GaV₃ [No. 194], on the lattice of V3Sn by r2SCAN+rVV10 → magnetization M 0.53 μB/atom
ordered In₀.₈Ga₀.₂N [No. 82], +2.4% biaxial strain in the (001) plane by r²SCAN (remark: doubtful: the gap is so narrow that the bands may be crossed or inverted) → computed smallest direct gap 0.015 eV [experiment: In0.8Ga0.2N (alloy, P63mc): band gap = 0.98 eV (film, 10 K, photoluminescence)]
GaAl₂InSb₃As [No. 6], +1% biaxial strain in the (001) plane by GGA-PBEsol → cell volume per atom 29.1 Å3/atom
GaFeO₄ [No. 14] by MACE-MPA-0 (machine-learned potential) (remark: not the ground state) → modulus of rigidity (Hill average) 52.06 GPa, E_VRH 136.2 GPa, ν_VRH 0.308, polycrystalline longitudinal sound velocity 6.077 km/s, polycrystalline transverse sound velocity 3.203 km/s, Θ_D (elastic) 489.4 K
Sn₄C₂TeSe [No. 187] by r2SCAN+rVV10 → ΔE_f 0.57 eV per atom
MnGa2Al6 [P-62m], +2% uniaxial strain along [0001] by mBEEF → E(ε) − E(0) 2.140 meV per atom, stress along the uniaxial loading direction (positive for tension) 1.519 GPa
Al₄CoSc₂Ge₂ [No. 139], -1.2% biaxial strain in the (100) plane by r²SCAN → length of lattice vector c 18.55 angstrom, density 4.499 g/cm^3, mean distance to the closest neighbouring atom 2.523 angstrom, shortest Ge–neighbor distance in the first coordination shell 2.716 angstrom, longest Ge–X distance (X = first-shell neighbor) 2.842 angstrom, strain perpendicular to the (100) plane 0.556 %
LiAs₃O₈ [No. 12], +1.5% biaxial strain in the (001) plane by GW (G0W0@HSE06) → computed smallest direct gap 4.369 eV
Sn₆PdCa [No. 123] by revTPSS → ΔE_f -0.30 eV per atom
SiSe₂ [No. 182] by HSE → m_e* 0.23 mₑ
HfZrVS6 [P3m1] by MACE-MPA-0+D3(BJ) (machine-learned potential) → lowest optical phonon frequency at Γ (imaginary shown as negative) -96.19 1/cm
Hf₂TiWAlN₅ [No. 44], +2% uniaxial strain along [010], other dimensions held by r²SCAN → DOS within ~0.2 eV of E_F 0.365 states/eV per atom, E(ε) − E(0) 6.955 meV per atom, stress along the uniaxial loading direction (positive for tension) 10.74 GPa
C40 CrSi₂ [No. 180], -1.5% biaxial strain in the (0001) plane by PET-MAD-S 1.6 (machine-learned potential) → cell volume per atom 11.4 Å3/atom [experiment: unstrained CrSi2 (P6422): volume = 12.02 Å³/atom (diffraction)]
SO₂ [No. 41], +2% uniaxial strain along [010], other dimensions held by evGW0@r2SCAN → computed band gap 7.62 eV
SrPbCl6 [R-3m] by rVV10 → stiffness matrix element C11 11.66 GPa, stiffness matrix element C12 6.88 GPa, stiffness matrix element C13 16.67 GPa, stiffness matrix element C33 56.92 GPa, stiffness matrix element C44 9.78 GPa
W₂TaS₂Se₄ [No. 156], at 1 GPa by r2SCAN+D3(BJ) → lattice parameter along the a axis 3.295 angstrom, length of lattice vector c 19.34 angstrom, density 8.481 g/cm^3, mean distance to the closest neighbouring atom 2.502 angstrom, shortest S–neighbor distance in the first coordination shell 2.456 angstrom, longest S–X distance (X = first-shell neighbor) 2.459 angstrom
Si₂CN₄ [No. 41], +0.5% uniaxial strain along [010] by r²SCAN → computed band gap 4.93 eV
n-butane (C₄H₁₀), at 2 GPa by HSE06+D3 (remark: doubtful) → hole eff. mass (directional harmonic avg.) 4.034 mₑ
La4Rh2Cu3Au [Cm], +1% biaxial strain in the (001) plane by GGA-PBEsol → longest La–X distance (X = first-shell neighbor) 3.358 angstrom, strain perpendicular to the (001) plane -1.208 %
Sn₃Ag₂Ba [No. 191] by GGA-PBEsol → computed band gap 0.00 eV
InCs₂I₅ [No. 123] by HSE → cell volume per atom 52.8 Å3/atom
Ga₃Co₄Mn [No. 47], +2.4% biaxial strain in the (100) plane, other dimensions held by GGA-PBEsol → DOS within ~0.2 eV of E_F 0.573 states/eV per atom, spin polarization ratio near the Fermi energy 41.69 %, maximum spin magnetic moment on a single atom 2.928 μ_B, average in-plane stress (tensile positive) 9.236 GPa
NiRh₄Zr₃ [No. 123] by PET-OMat-S (machine-learned potential) → bulk modulus B 160 GPa
Rh₆Hf₇ [No. 166] by GGA-PBEsol → cell volume per atom 17.3 Å3/atom
GaAlPd₅Ca [No. 63] by OFR2 (remark: doubtful: it includes the strain energy of another functional's geometry) → ΔE_f -0.70 eV per atom
Ga₃InPSb₃ [No. 38], -3% biaxial strain in the (100) plane by PET-MAD-S 1.6 (machine-learned potential) → cell volume per atom 26.8 Å3/atom
Ti2TaMoRh2 [P4mm], on the lattice of Ti2TaMoCu2 by HSE12s → DOS within ~0.2 eV of E_F 0.689 states/eV per atom
C₄₈H₂₀I₄ [No. 2] by PET-MAD-S 1.6+D3(BJ) (machine-learned potential) → ΔE_f 0.03 eV per atom
Mo₅Hf [No. 65] by GGA-PBEsol → cell volume per atom 16.0 Å3/atom
WSe₂ [No. 187], at 1 GPa by HSEsol → computed band gap 1.48 eV [experiment: WSe2 (phase not stated): band gap = 1.2 eV (indirect, bulk, p-type)]
Fe3Sn [P63/mmc] by PBEsol+DMFT → largest long-lived d-shell local moment in the paramagnetic state 1.649 μ_B, largest instantaneous d-electron local moment 2.248 μ_B, quasiparticle mass enhancement 1/Z 4.316
VTe2 [R3m], at 1 GPa by rev-vdW-DF2 → computed band gap 0.00 eV